Calculated properties

We ran OFR2 on CdHg4Zn3S8 in P3m1, No. 156 and found that its energy of formation is -0.50 eV per atom.
When Mg3Hf2Zr4In3 in P-1, No. 2 is calculated with PET-OMAD-S (machine-learned potential), the volume is 20.9 Å³ per atom.
When KTlS in P3m1, No. 156 is calculated with PBEsol+D3, the calculated smallest direct gap is 1.647 eV.
When Ra3SrSe4 in Cmmm, No. 65 is calculated with PBEsol (remark: doubtful), the hole mass (harmonic mean over directions) is 0.566 m_e.
We ran r2SCAN on KTaF6 in Fm-3m, No. 225 (using the RbTaF6 cell parameters) (remark: doubtful: two programs disagree under PBEsol) and found that its mean distance from the K site to its 6 nearest neighbours is 2.807 Å.
When NiBiTe in Pmn21, No. 31 is calculated with PBEsol, the lowest optical phonon at the zone centre (negative if imaginary) is 67.38 cm⁻¹.
When Fr4BiAsSb4 in Fmm2 is calculated with HSE06, the calculated band gap is 0.68 eV.
When Mo3Al2Cu3 in P-4m2, No. 115 is calculated with r2SCAN+SOC, the density of states within about 0.2 eV of the Fermi level is 0.549 states/eV per atom.
When HfZrGe2 in R-3m, No. 166 (using the HfTiGe2 cell parameters) is calculated with HSE06, the density of states within about 0.2 eV of the Fermi level is 0.181 states/eV per atom and the mean Fermi velocity is 5.975 10⁵ m/s.
We ran PBEsol on CrWCl4F2 in P-1, No. 2 and found that its net moment is 0.22 μB per atom.
We ran PBEsol on Sr3S2Te in P-3m1 and found that its bulk modulus is 46 GPa.
When LaYO2Te in I4mm, No. 107 is calculated with PBEsol, the bulk modulus is 79 GPa.
We ran HSE12s on SnSiC in P-3m1, No. 164 (using the GeSiC cell parameters) and found that its calculated band gap is 0.00 eV.
When LiCdPTe4 in I-4, No. 82 (-1.6% strain applied along the [110] axis) is calculated with PBEsol, the energy relative to the unstrained cell is 0.338 meV/atom and the uniaxial stress, positive in tension is -0.218 GPa.
When Nb3C2 in P4/mbm, No. 127 is calculated with PET-OMat-S (machine-learned potential), the energy of formation is -0.17 eV per atom.
When SrCaBr2 in R-3m, No. 166 (-1.5% strain applied along the [1-100] axis) is calculated with r2SCAN, the lowest optical phonon at the zone centre (negative if imaginary) is 39.44 cm⁻¹.
We ran PBEsol on K2NaH2F in Cmcm, No. 63 and found that its static permittivity is 33.6.
We ran BEEF-vdW on MoTa2W3 in P2/m, No. 10 and found that its density of states within about 0.2 eV of the Fermi level is 0.493 states/eV per atom.
We ran SCAN+rVV10 on SrAg4Sb2 in R-3m, No. 166 (+3% strain applied along the [11-20] axis) and found that its calculated band gap is 0.00 eV.
When RbCN in Pmmn is calculated with WC+SOC, the calculated smallest direct gap is 5.468 eV.
We ran LDA on Ga2At3 in I41/amd (+0.75% biaxial strain in the (110) plane) and found that its calculated band gap is 0.00 eV.
When Sr2CuO3 in Immm, No. 71 is calculated with r2SCAN, the elastic Debye temperature is 452.6 K. When Sr2CuO3 (Immm) is measured, the Debye temperature is 424 K (calorimetric, relaxation calorimetry).
When CaPdRuGe2 in I-4m2 is calculated with r2SCAN+rVV10, the density of states within about 0.2 eV of the Fermi level is 0.316 states/eV per atom.
When Zr2CrFe3 in R-3m, No. 166 is calculated with r2SCAN+rVV10 (remark: not the ground state), the density of states within about 0.4 eV of the Fermi level is 0.744 states/eV per atom, the spin polarisation near the Fermi level is 24.84 % and the largest spin moment on one atom is 2.274 μB.